Computed values

Zn3Ga [R-3m] | r2SCAN | volume per atom 15.2 Å3/atom
MgPb2SnS4 [C2/m], on the lattice of MgPb2SnSe4 | HISS+SOC | calculated minimum direct band gap 1.400 eV
rhombohedral Sc2Zn2Zr3 [R3m] | HSE06 | formation energy -0.17 eV per atom
cubic Ca2PdRh [Fm-3m] | revTPSS | formation energy -0.33 eV per atom
rhombohedral PtTe [R3m] | TM | calculated VBM–CBM gap 0.00 eV [experiment: PtTe (orthorhombic): band gap = 0 eV (a metal, no gap)]
GaAl2BSb4 [R3m] | r2SCAN | average DOS within approximately ±0.2 eV of the Fermi level 0.032 states/eV per atom
trigonal BiLaO6Pt [P312] | PBEsol | Voigt–Reuss–Hill shear modulus 48.01 GPa | isotropic Young's modulus in the Voigt–Reuss–Hill (VRH) scheme 128.5 GPa | elastic stiffness constant C11 223.8 GPa | elastic stiffness constant C12 122.7 GPa | elastic stiffness constant C13 101.3 GPa
tetragonal Al3Au2Zn [P4/mmm] | PET-OMAD-S (machine-learned potential) | formation energy -0.20 eV per atom
orthorhombic GaN3Sc2 [Pmmm], at the lattice parameters of Sc2InN3 | SCAN0 | calculated minimum direct band gap 2.554 eV
tetragonal ordered Mg0.5Zn0.5KHF2 [I4/mmm] | PBEsol | CBM effective mass 0.68 m₀
orthorhombic CsHSe [Ama2] | HSE06 | calculated minimum direct band gap 3.800 eV
rhombohedral MgSe4Tl2 [R-3m] | LDA | min. optical phonon freq. at Γ (imag. as negative) 21.62 1/cm
cubic H6PdRb2 [Fm-3m] | LDA (remark: doubtful) | orientationally averaged effective hole mass (harmonic average) 1.810 m₀
cubic CaGa4O8Zn [F-43m] | WC | calculated VBM–CBM gap 2.42 eV
orthorhombic RuTi5 [Cmmm] | HSE06 | formation energy -0.31 eV per atom
tetragonal Sn2YZn [P4/nmm] | r2SCAN+SOC | average DOS within approximately ±0.2 eV of the Fermi level 0.369 states/eV per atom
Fr2RbK3H6 [Cm] | r2SCAN (remark: without LO-TO splitting) | highest-frequency Γ mode without LO–TO splitting 760 1/cm
Nb4W [I4/m], +1.5% biaxial strain in the (001) plane | HSE12 | volume per atom 17.4 Å3/atom
trigonal MgO6SeSn [P312] | PBEsol (remark: doubtful) | orientationally averaged effective hole mass (harmonic average) 3.810 m₀
rocksalt MgSe, +2.4% uniaxial strain parallel to [001] | PBEsol | static dielectric constant κ 19.3
tetragonal Ba4C2CuNaO10 [I-42m] | r2SCAN | min. optical phonon freq. at Γ (imag. as negative) 39.64 1/cm | relative permittivity εr (electronic contribution, averaged over directions) 3.498 | n∞ (orientational average) 1.870 | optical anisotropy Δn (ne − no) -0.068
monoclinic MgS6V2 [C2/m], (001) biaxial strain, ε = +1.5% | r2SCAN (remark: doubtful) | relative permittivity εr (electronic contribution, averaged over directions) 8.948 | n∞ (orientational average) 2.991
tetragonal IrNb2Pt5 [I4/mmm] | AM05 | volume per atom 15.2 Å3/atom
orthorhombic CGe5Sn2 [Cmm2], (100) biaxial strain, ε = -0.8% | PBEsol (remark: without LO-TO splitting) | highest-frequency Γ mode without LO–TO splitting 494 1/cm
monoclinic ordered PtSi0.25Ge0.75 [Cm] | PBEsol | formation energy -0.37 eV per atom
rhombohedral As2SiZn [R3m], (11-20) biaxial strain, ε = +2% | r2SCAN | calculated VBM–CBM gap 0.00 eV [experiment: unstrained As2SiZn (chalcopyrite, I-42d): band gap = 1.7 eV (298 K)]
trigonal C2CsKPd [P3m1], at the lattice parameters of RbKPdC2 | sX-LDA | calculated minimum direct band gap 2.857 eV
rhombohedral S2W, [1-100]–[11-20] shear strain: +1.5% | rev-vdW-DF2 (remark: without LO-TO splitting) | highest-frequency Γ mode without LO–TO splitting 425 1/cm [experiment: S2W (P63/mmc): highest zone-centre phonon = 438 cm⁻¹ (at 300 K, by infrared reflectance, on a pressed pellet)]
rhombohedral ordered Mg0.5Zn0.5S0.5Se0.5 [R3m], at a pressure of 1 GPa | PBEsol | calculated VBM–CBM gap 1.61 eV
Zn6S2TeSe3 [P1], +0.75% uniaxial strain along [001] | HSE06 | calculated minimum direct band gap 2.425 eV
orthorhombic ordered Cd0.75Zn0.25Te0.75S0.25 [Pmm2], +2% uniaxial strain parallel to [001] | DD-RSH-CAM+SOC | calculated minimum direct band gap 1.329 eV
cubic CuRhSiZn [F-43m] | r2SCAN+SOC | volume per atom 12.7 Å3/atom